Simulation summary

hexagonal ordered Mg₀.₇₅Hg₀.₂₅ (space group P6₃/mmc) | r2SCAN+rVV10 | volume: 21.4 Å³/atom; vs experiment: volume = 22.16 Å³/atom (diffraction)
tetragonal Cs₃MgGa₈ (space group I4̄m2) | PBEsol | volume: 26.7 Å³/atom
BiAsO4 (space group I41/amd) | vdW-DF-cx | volume: 14.3 Å³/atom; vs experiment: BiAsO4 (P21/c): volume = 13.35 Å³/atom (diffraction)
tetragonal TcAlGe (space group I4mm) | r2SCAN | volume: 14.1 Å³/atom
KIO2F2 (space group Pca21) | r2SCAN | volume: 17.5 Å³/atom; vs experiment: volume = 17.53 Å³/atom (diffraction)
La2Hg17 (space group R-3m) | r2SCAN | volume: 26.1 Å³/atom
rhombohedral K₃Au₃BiSb (space group R3m) | r2SCAN+rVV10 | volume: 29.8 Å³/atom
orthorhombic Ca₂VN₃ (space group Cmc2₁) | r2SCAN+rVV10 | volume: 12.9 Å³/atom; vs experiment: Ca2VN3 (C2/c): volume = 14.09 Å³/atom (293 K, diffraction)
Zr4MoSb (space group P-3m1) | r2SCAN | volume: 20.9 Å³/atom
tetragonal ordered In₀.₅Al₀.₅Se (space group I4/mcm) | r2SCAN+rVV10 | volume: 25.3 Å³/atom
tetragonal RuBe₁₂ (space group I4/mmm) | PBE | volume: 8.2 Å³/atom
tetragonal SrSb₂SeF (space group I4/mmm) | r2SCAN+rVV10 | volume: 25.1 Å³/atom
orthorhombic ScNiSi (space group Pnma) | r2SCAN+rVV10 | volume: 14.6 Å³/atom; vs experiment: volume = 14.81 Å³/atom (diffraction)
cubic Zr₃InH (space group Pm3̄m) | r2SCAN | volume: 18.0 Å³/atom
Cs2YAcS4 (space group P2/m) | PBEsol | volume: 30.9 Å³/atom
K3SbSe3S (space group R3c) | r2SCAN | volume: 32.0 Å³/atom
tetragonal SrGa₂Se₄ (strontium selenogallate) (space group I422) | r2SCAN | volume: 27.1 Å³/atom
rhombohedral Ni₃Tl₂Se₂ (space group R3̄m) | r2SCAN | volume: 18.7 Å³/atom
BeP2O6 (space group C2221) | r2SCAN+rVV10 | volume: 13.5 Å³/atom; vs experiment: BeP2O6 (P21/c): volume = 11.51 Å³/atom (diffraction)
trigonal TiP₂O₆F₂ (space group P3̄m1) | vdW-DF3-opt2 | volume: 12.8 Å³/atom
tetragonal Ag₂PbI₄ (space group I422) | r2SCAN | volume: 34.9 Å³/atom
monoclinic AgAuS (space group C2/m) | PBEsol | volume: 19.3 Å³/atom
Cd5In2Te8 (space group I-4m2) | r2SCAN+rVV10 | volume: 34.8 Å³/atom
cubic SrIrAs (space group P2₁3) | r2SCAN+rVV10 | volume: 23.0 Å³/atom
monoclinic SiS₂ (silicon disulfide) (space group P2₁/c) | r2SCAN+rVV10 | volume: 22.9 Å³/atom; vs experiment: SiS2 (I-42d): volume = 21.34 Å³/atom (diffraction)
tetragonal CsAuS₂ (space group P4/mbm) | r2SCAN+rVV10 | volume: 28.4 Å³/atom
Cs2BaH4 (space group P42/ncm) | r2SCAN+rVV10 | volume: 29.2 Å³/atom
rhombohedral LiNb₂S₄ (space group R3̄m) | r2SCAN+rVV10 | volume: 17.4 Å³/atom
rhombohedral MgGa₂Se₂S₂ (space group R3̄m) | r2SCAN+rVV10 | volume: 22.1 Å³/atom
monoclinic MoP₂ (molybdenum diphosphide) (space group C2/m) | r2SCAN+rVV10 | volume: 14.6 Å³/atom
orthorhombic GaO (gallium monoxide) (space group Pbca) | r2SCAN+rVV10 | volume: 14.1 Å³/atom
tetragonal Sr(BF₄)₂ (strontium tetrafluoroborate) (space group I4/m) | r2SCAN+rVV10 | volume: 15.4 Å³/atom; vs experiment: Sr(BF4)2 (Pbca): volume = 11.90 Å³/atom (200 K, diffraction)